1. Co2FeGa (Fm-3m): MS2 unit-cell parameter a 5.657 Å; vs lab value: a = 5.737 Å